Simulation summary

Crystal	Symmetry	System	experimental value	Functional	Remark	Result
Mg2Zn5S7	R3m	-	-	HSE06	-	theoretical bandgap 3.44 eV
W2Co2Ni3	Cmmm	spins 120° spiral	-	LDA	-	near-Fermi-level density of states (DOS, window half-width ≈ 0.4 eV) 1.421 states/eV per atom; highest spin moment of any atom 0.273 Bohr magnetons; energy referenced to the solution from a parallel initial spin alignment 61.71 meV per Co atom
PrPd2In	Fm-3m	-	-	r2SCAN	doubtful: the run may have ended in a false, metastable or unconverged electronic or spin state	near-Fermi-level density of states (DOS, window half-width ≈ 0.2 eV) 3.055 states/eV per atom; avg. Fermi velocity vF 1.155 10⁵ m/s; spin polarisation near the Fermi level 81.16 %; highest spin moment of any atom 1.899 Bohr magnetons
L12 Ni3Si	-	+1.2% shear strain between [110] and [001]	-	r2SCAN	-	avg. NN distance rNN 2.439 Å; shortest Si–neighbor distance in the first coordination shell 2.439 Å; largest Si–ligand distance in the first coordination shell 2.460 Å
wurtzite InP	-	-2.4% biaxial strain in the (10-10) plane	unstrained InP (F-43m): volume 25.41 Å³/atom (diffraction)	GFN1-xTB (tight binding)	-	mean atomic volume 26.0 Å^3/atom
CeBr3	P63/m	-	-	PBEsol	-	mean atomic volume 29.4 Å^3/atom
MgTaOs2	P4/mmm	-	-	PBEsol	-	elastic stiffness coefficient c13 144.6 GPa; elastic stiffness coefficient c33 283.2 GPa; elastic stiffness coefficient c44 105.4 GPa; Poisson's ratio (Voigt–Reuss–Hill average) 0.287; longitudinal acoustic velocity (polycrystalline average) 4.742 km s⁻¹; transverse wave speed cT in a polycrystalline solid 2.592 km s⁻¹
Ag3TeSe4	Pm-3m	C2/m order with 50% unlike pairs	-	r2SCAN	-	ΔHf -0.06 eV/atom
CH4N2Se	Pmc21	+3.6% shear strain between [100] and [001]	-	rVV10	-	theoretical minimum direct energy gap 2.602 eV
PuSi2	P6/mmm	-	-	PBEsol	not the ground state; without LO-TO splitting	maximum zone-center phonon frequency (no LO-TO splitting) 448 1/cm
Rh5NiCu4	P3m1	-	-	SevenNet-0 (machine-learned potential)	-	bulk modulus B 197 GPa
CaCdZn2O4	P3m1	-	-	MACE-MPA-0 (machine-learned potential)	-	ΔHf -1.75 eV/atom
BaSrIrMg	R3m	-	-	HSE06	-	theoretical bandgap 0.00 eV
AuGaGeSe4	I-4	-	-	vdW-DF-C09	-	mean atomic volume 25.0 Å^3/atom
Cr3AgSe8	C2/m	spins alternating (010) planes	-	r2SCAN	-	volumetric mass density 5.210 g/cm3; avg. NN distance rNN 2.292 Å
Al2Ga4SbPAs4	Cm	-	-	PBEsol+D3(BJ)	-	conduction-band effective mass 0.06 m_e